{"formula": "O₄SiZn₂-II", "xc": "r²SCAN", "calculated minimum vertical gap between the valence and conduction bands [eV]": 3.49, "experimental value": "O4SiZn2 (willemite, R-3): band gap = 5.4 eV"}
{"formula": "MgNb2O6", "sg": "Pbcn", "xc": "r²SCAN", "calculated minimum vertical gap between the valence and conduction bands [eV]": 4.11, "experimental value": "optical gap = 4.2 eV (single crystal, 15 K, optical absorption edge)"}
{"formula": "orthorhombic LaO₃Y", "sg": "Pnma, orthorhombic", "xc": "r²SCAN", "calculated minimum vertical gap between the valence and conduction bands [eV]": 5.01}
{"formula": "orthorhombic Cu₂Se₄SiZn", "sg": "Pmn2₁, orthorhombic", "xc": "r²SCAN", "calculated minimum vertical gap between the valence and conduction bands [eV]": 0.92, "experimental value": "smallest direct gap = 2.35 eV (wurtz-stannite, 300 K)"}
{"formula": "Cu3VO4", "sg": "I-42m", "xc": "r²SCAN", "calculated minimum vertical gap between the valence and conduction bands [eV]": 0.55, "experimental value": "optical gap = 1.17 eV (roughly, at an unstated temperature, by diffuse reflectance, on a powder)"}
{"formula": "rhombohedral Ba₂O₆SrW", "sg": "R-3, rhombohedral", "xc": "r²SCAN", "calculated minimum vertical gap between the valence and conduction bands [eV]": 3.46, "calculated fundamental gap including spin–orbit effects [eV]": 3.44}
{"formula": "monoclinic Ge₄Lu₆O₁₇", "sg": "P2/c, monoclinic", "xc": "r²SCAN", "calculated minimum vertical gap between the valence and conduction bands [eV]": 4.14}
{"formula": "trigonal BaO₂Zn", "sg": "P3₁21, trigonal", "xc": "r²SCAN", "calculated minimum vertical gap between the valence and conduction bands [eV]": 2.88}
{"formula": "BiSbTe3", "sg": "R3m", "xc": "r2SCAN+rVV10", "calculated minimum vertical gap between the valence and conduction bands [eV]": 0.49, "calculated fundamental gap including spin–orbit effects [eV]": 0.00}
{"formula": "orthorhombic O₇SrV₃", "sg": "Pnma, orthorhombic", "xc": "r2SCAN+U", "calculated minimum vertical gap between the valence and conduction bands [eV]": 2.25}
{"formula": "monoclinic Ba₂O₈Pt₃", "sg": "C2/m, monoclinic", "xc": "r²SCAN", "calculated minimum vertical gap between the valence and conduction bands [eV]": 1.25, "calculated fundamental gap including spin–orbit effects [eV]": 1.21}
{"formula": "rhombohedral Ba₆Ni₅O₁₅", "sg": "R32, rhombohedral", "xc": "r2SCAN+U", "calculated minimum vertical gap between the valence and conduction bands [eV]": 1.46}